How well do first-principles methods describe Heusler ErPd2Sn?

Band gap: calculated: r2SCAN meta-GGA 0.00 eV; OFR2 0.00 eV; HSE06 hybrid DFT 0.00 eV; DFT (PBEsol) 0.00 eV; WC 0.00 eV; PBEsol+SOC 0.00 eV | measured: 0 eV (a metal, no gap)
Lattice constant a: calculated: DFT (PBEsol) 6.674 Å | measured: 6.684 Å (powder X-ray diffraction)
Volume: calculated: DFT (PBEsol) 18.58 Å³/atom; DFT (PBE) 19.3 Å³/atom; r2SCAN meta-GGA 18.79 Å³/atom; SevenNet-l3i5 (machine-learned potential) 19.33 Å³/atom | measured: 18.67 Å³/atom (diffraction)